First-principles data

According to PBEsol, Cs2 I4 Se1 (space group I4/mmm) (ε<sub>biax</sub> = +2.4% in the (001) plane, all other strains zero) has a static dielectric constant of 7.2. At the PBEsol level, BaNb<sub>2</sub>O<sub>6</sub> (barium metaniobate) (space group C2/m) shows a static dielectric constant of 17.2. As measured, BaNb2O6 (orthorhombic) has a static permittivity of 30 (ceramic, at microwave frequencies). According to PBEsol, Cd3 S5 Se1 Zn3 (space group P3m1) (remark: doubtful) has a static dielectric constant of 9.8. According to r²SCAN+D3(BJ)-ATM, Ag1 H6 Li1 Na1 Rh1 (space group P3m1) has a static dielectric constant of 7.4. At the PBEsol level, Al4 In3 P7 (space group R3m) (ε = +3.6% along [1-100], all other strain components zero) shows a static dielectric constant of 12.2. At the r2SCAN level, Be1 S1 Te1 Zn1 (space group Cm) shows a static dielectric constant of 9.6. At the r2SCAN level, antifluorite dilithium oxide (ε<sub>biax</sub> = +2.4% in the (110) plane, all other strains zero) shows a static dielectric constant of 7.7. When Li2O (Fm-3m) is measured, the static permittivity is 8.06 (by infrared reflectivity, on a single crystal). At the PBEsol level, Be4 O3 S1 (space group Amm2) shows a static dielectric constant of 9.1.